The (001) face of protactinium(IV) chloride (I41/amd) (5.6 Å film) was studied in r2SCAN, where its highest spin moment of any atom equals 1.130 μ_B.
Within PBEsol, orthorhombic europium trifluoride is found to have a highest spin moment of any atom of 5.984 μ_B.
Cu3P2O8 (R3) was studied in r2SCAN (remark: not the ground state), where its highest spin moment of any atom equals 0.700 μ_B. In experiments on Cu3P2O8 (P-1), the ordered moment is 0.68 μB (for Cu).
The (110) face of gadolinium digermanate (C2/m) (11.1 Å film) was studied in r2SCAN+SOC, where its highest spin moment of any atom equals 6.732 μ_B and its largest absolute orbital contribution to an atom's magnetic moment equals 0.004 μ_B.